Calculations on La4Co3MnO12 (P-1, triclinic) with r2SCAN+U yield an average vibrational frequency of the lanthanum atoms of 127 cm-1, an average vibrational frequency of the cobalt atoms of 271 cm-1, an average vibrational frequency of the manganese atoms of 344 cm-1 and an average vibrational frequency of the oxygen atoms of 379 cm-1.
Calculations on CuFeO(PO4) (Pnma, orthorhombic) with r2SCAN+U yield an atomic volume of 11 A^3/atom. When it is measured, the volume is 10.77 Å³/atom (diffraction).
Calculations on RbMgScCl6 (P-31c, trigonal) with r2SCAN+rVV10 yield an rms atomic displacement of rubidium per Cartesian direction at 0 K of 0.058 Å, an rms atomic displacement of magnesium per Cartesian direction at 0 K of 0.064 Å, an rms atomic displacement of scandium per Cartesian direction at 0 K of 0.053 Å and an rms atomic displacement of chlorine per Cartesian direction at 0 K of 0.068 Å.
With r²SCAN, we obtain for Nb2Co2GaSb (I-42d, tetragonal) (at 600 K) a cubic anharmonic force as a percentage of the harmonic force at classical thermal displacements of 16, a percentage contribution of four-phonon processes to the scattering of heat-carrying phonons of 7 and a percentage of κ_lat carried by phonon coherences of 5.
With r2SCAN+U, we obtain for MnVO4 (Imma, orthorhombic) (at 300 K) a median group speed of heat-carrying modes in the direction of poorest heat conduction of 2.6 km/s and a median τph (heat carriers, lowest-κ direction) of 7.9 ps.
Calculations on Ba3GaS4Cl (Pnma, orthorhombic) with r2SCAN+rVV10 and r2SCAN yield a dimensionless Fröhlich coupling strength for electrons of 2.61, a polaron binding energy for electrons of 74 meV, an electron-polaron mass m_pol of 1.1 m_0, a hole polaron coupling constant (Froehlich alpha) of 3.68, a binding energy of the hole polaron of 106 meV and an effective longitudinal optical phonon frequency of 27 meV.
Calculations on YCu8In3 (R3m) with r²SCAN yield a ρ (I ∥ a) at room temperature of 14 micro-ohm cm and a resistivity parallel to c at room temperature of 18 micro-ohm cm.
With r2SCAN + SOC, we obtain for electrons in BiScO4 (P2/c) a S at carrier concentration 1e+18 cm⁻³ and T = 600 K of -505 μV/K, a S at carrier concentration 1e+19 cm⁻³ and T = 600 K of -311 μV/K, a S at carrier concentration 1e+20 cm⁻³ and T = 600 K of -156 μV/K and a S at carrier concentration 1e+21 cm⁻³ and T = 600 K of -70 μV/K.